First-principles data

formula & space group & system & theory & remark & result & experiment \\
\hline
InAlN$_2$ & P3m1, trigonal & - & PBEsol on HSE06 bands+SOC & - & basal-plane hole mobility at room temperature 44.15 cm2/V·s; c-axis hole mobility at room temperature 15.37 cm2/V·s; mean mobility of holes parallel to the strained plane at room temperature 29.76 cm2/V·s; hole mobility μ$_⊥$ at room temperature (perpendicular to the strain plane) 44.15 cm2/V·s & - \\
delta-Pd$_2$Al$_3$ & - & - & GGA-PBEsol & - & DOS near E$_F$ (about ±0.2 eV) 0.234 states/eV per atom; Voigt–Reuss–Hill shear modulus 71.65 GPa; Young's modulus (Voigt–Reuss–Hill average) 183.8 GPa; single-crystal elastic constant C11 230.1 GPa; single-crystal elastic constant C12 97.24 GPa; single-crystal elastic constant C13 86.91 GPa & - \\
Pd$_2$In$_3$ & P$\bar{3}$m1, trigonal & - & GGA-PBEsol & - & unit-cell parameter a 4.527 Å; length of lattice vector c 5.525 Å; density 9.436 g/cc; nearest-neighbor distance averaged over all atoms 2.740 Å & a = 4.537, c = 5.508 Å \\
AlB$_3$P$_4$ & P$\bar{4}$3m, cubic & - & GGA-PBEsol & - & formation energy from the elements -0.2 eV atom⁻¹ & - \\
B2 NiGa & Pm-3m & on the lattice of NiAl & SCAN & - & magnetization M 0.0 μ_B/atom & - \\
InAl$_2$BN$_4$ & P$\bar{4}$2m, tetragonal & - & GGA-PBEsol & - & volume per atom 10 Å³ per atom & - \\
cubic CdF$_2$ & - & +0.75% biaxial strain in the (001) plane & GGA-PBEsol & - & energy difference ΔE with respect to the unstrained lattice 0.637 meV/atom; average of the two in-plane principal stresses (tension taken as positive) 1.480 GPa & - \\
antiperovskite Sc3InC & Pm-3m & - & rev-vdW-DF2 & - & bulk modulus 102 GPa & - \\
NaCl & - & +1.5% biaxial strain in the (001) plane & optB88-vdW & without LO-TO splitting & highest-frequency Γ mode without LO–TO splitting 187 cm^-1 & NaCl (Fm-3m): highest zone-centre phonon 164 cm⁻¹ (film, far-infrared transmission) \\
ZnO & - & +0.75% uniaxial strain along [0001] & GGA-PBEsol & - & ⟨ε$_⊥$⟩ -0.256 % & - \\
RuTaAl$_2$ & I4/mmm, tetragonal & - & TPSS & - & DOS near E$_F$ (about ±0.2 eV) 0.890 states/eV per atom; mean Fermi velocity ⟨v$_F$⟩ 4.429 10⁵ m/s; Drude plasma energy ħω_p averaged over directions 5.965 eV; in-plane Drude plasma frequency 5.852 eV; intraband plasma energy for polarisation parallel to the c axis 6.186 eV; ρ$_{0λ}$ averaged over transport directions 7.055 10⁻¹⁶ Ω m² & - \\
Mo$_2$AsP & P$\bar{6}$m2, hexagonal & - & GGA-PBEsol & - & formation energy from the elements -0.5 eV atom⁻¹ & - \\